YTi₃B₈ (space group P6/mmm) by MS-B86bl => DOS within ~0.4 eV of EF 0.178 states/eV per atom
YLu₂Cd₃ (space group P3̄m1) by r2SCAN => formation energy from the elements -0.37 eV/atom
ordered HfTe₁.₅Se₀.₅ (space group Cm) by PBEsol (remark: doubtful: it includes the strain energy of another functional's geometry) => formation energy from the elements -0.93 eV/atom
Mg₂Sn₄Te₂SSe₃ (space group Cm) by AK13 (remark: doubtful) => electron effective mass m* 0.32 m0
akimotoite (magnesium metasilicate) by PBEsol (remark: without LO-TO splitting) => highest phonon wavenumber at q = 0 (without LO–TO splitting) 773 cm^-1; vs experimental value: highest zone-centre phonon = 802 cm⁻¹ (powder, 293 K, Raman spectroscopy)
ZnO (space group Pm-3n) by PBEsol => calculated direct gap Eg,dir 1.018 eV; vs experimental value: ZnO (hexagonal, P63mc): band gap = 3.3 eV
InGa₅Sb₆ (space group R3), +2% biaxial strain in the (0001) plane by PBEsol+D3 => calculated energy band gap 0.00 eV
CsCuC₂ (space group P4/mmm) by HLE16 => ⟨ε∞⟩ 2.487, zero-frequency electronic refractive index (directional average) 1.577, birefringence n∥ − n⊥ relative to the optic axis 0.316
TiGe₂O₆ (space group P3̄1m) by r2SCAN => total (electronic + ionic) dielectric constant 34.8
LaAuPd₂ (space group R3m), on the lattice of LaAuCu2 by SevenNet-0 (machine-learned potential) (remark: without LO-TO splitting) => highest phonon wavenumber at q = 0 (without LO–TO splitting) 212 cm^-1
Ba5CaGa2O2 (space group I4/mmm) by HSE06 => B0 35 GPa
KRb₃Zn₂Se₄ (space group Cm) by HSE06 => calculated energy band gap 3.04 eV
Ag₃Au₃TaNbS₈ (space group C222) by PBEsol (remark: doubtful) => ⟨ε∞⟩ 6.228, zero-frequency electronic refractive index (directional average) 2.496
KSrCO₃F (space group P6̄m2) by r2SCAN => atomic volume 16.1 Å^3/atom; vs experimental value: volume = 16.07 Å³/atom (293 K, diffraction)
C15 LaCo₂ by r2SCAN => atomic volume 16.4 Å^3/atom
RbBeP (space group P6₃/mmc) by TPSS => hole effective mass (harmonic mean over directions) 0.421 m0
LaCuAl3 (space group I4mm) by optB88-vdW => formation energy from the elements -0.53 eV/atom
AlTiTa (space group P4/nmm), on the lattice of MgTiTa by HSE12s => calculated energy band gap 0.00 eV
CsAuICl (space group Cm) by LDA => hole effective mass (harmonic mean over directions) 1.526 m0
HgSnF6 (space group R-3) by HSE06+BSE => binding energy Eb of the lowest-energy direct exciton 1.568 eV, refractive index n at 589 nm with electron-hole interaction 1.631
Ti₂GaN (space group R3m) by PBEsol (remark: without LO-TO splitting) => highest phonon wavenumber at q = 0 (without LO–TO splitting) 616 cm^-1
magnesium indium selenide (space group I4̄2m), +0.8% biaxial strain in the (110) plane by r2SCAN => calculated direct gap Eg,dir 1.501 eV
Sc₂In₂Ga₃N₇ (space group R3m) by r2SCAN => density 6.835 g cm⁻³, average nearest-neighbour interatomic distance 2.194 Å, a-axis lattice constant 3.137 Å, lattice parameter c 53.59 Å, average Ga-site bond length (6 nearest neighbors) 2.162 Å
PdIn2F6 (space group Fm-3m) by PBEsol (remark: doubtful) => ⟨ε∞⟩ 3.598, zero-frequency electronic refractive index (directional average) 1.897
NiGaGe (space group P4/nmm) by LDA => DOS within ~0.2 eV of EF 0.391 states/eV per atom
Ti₅Cu₃ (space group P4/mmm) by MACE-MPA-0 (machine-learned potential) => elastic constant C44 79.45 GPa, Hill-averaged Poisson ratio 0.347, aggregate compressional wave velocity VP 5.763 km s⁻¹, polycrystalline transverse sound velocity 2.789 km s⁻¹, Debye temperature from elastic constants 376.8 K
NiAs-type titanium arsenide (space group P6₃/mmc), +1.5% shear strain between [11-20] and [1-100] by r2SCAN => calculated energy band gap 0.00 eV
Zn3S2Te (space group P3m1) by r2SCAN => atomic volume 22.4 Å^3/atom
CaYSeS (space group R3m) by r2SCAN => formation energy from the elements -2.26 eV/atom
Pt₅Ag (space group Cmmm) by BLYP => DOS within ~0.2 eV of EF 1.294 states/eV per atom
BaCaZn₂Ag₂ (space group P3̄m1) by HSE06 => formation energy from the elements -0.25 eV/atom
RbZnInBr₆ (space group P312) by r2SCAN => atomic volume 35.1 Å^3/atom